Simulation summary

formula & space group & system & method & remark & computed band gap [eV] & experiment \\
\hline
LiAlSnPbO6 & R3 & - & mBJ & - & 2.51 & - \\
Ta$_3$W & Cmcm, orthorhombic & in the V$_3$W lattice & r²SCAN & - & 0.00 & - \\
rutile SnO$_2$ & - & (110)-plane biaxial strain: +1.2% & PBEsol+D3 & - & 0.86 & unstrained SnO2 (P42/mnm): band gap = 3.5 eV (approximate) \\
Mg$_3$GeN & Pm$\bar{3}$m, cubic & - & LDA (VWN) & - & 0.00 & - \\
ordered Cd$_{0.25}$Zn$_{0.75}$S & Amm2, orthorhombic & - & HSE & - & 2.85 & Cd0.25Zn0.75S (alloy, P63mc): band gap = 3.2 eV (film, optical absorption) \\
CdHfO$_3$ & R$\bar{3}$, rhombohedral & - & TASK & - & 4.68 & - \\
HfPtSi & F-43m & - & HSE & - & 1.83 & - \\
Al2Se5 & I4/m & - & DFT-LDA & - & 1.58 & - \\
Pb4S3SeTe4 & P3m1 & - & r2SCAN+rVV10 & - & 0.00 & - \\
ZnAu & P$\bar{3}$m1, trigonal & 3/3 superlattice & r²SCAN & - & 0.00 & ZnAu (CsCl type, Pm-3m): band gap = 0 eV (a metal, no gap) \\
rhombohedral LaAlO3 & R-3c & +2% uniaxial strain along [11-20] & DD-PBE0 & - & 5.44 & unstrained LaAlO3 (perovskite, R-3c): band gap = 5.6 eV \\
NaNSe3 & R-3c & - & HSE & - & 0.00 & - \\
Zr$_4$Si$_2$CN & P$\bar{3}$m1, trigonal & in the Ti$_4$Si$_2$CN lattice & HISS & - & 0.00 & - \\
Zr$_2$NbTaN$_4$ & Pmm2, orthorhombic & - & HSE & - & 0.00 & - \\
Ag$_2$ZnPbS$_4$ & I$\bar{4}$, tetragonal & (001) in-plane biaxial strain of -1.5%, no out-of-plane cell relaxation & HSE & - & 0.83 & - \\
CaCrOS & Cmc2$_1$, orthorhombic & - & HSE & doubtful & 1.50 & - \\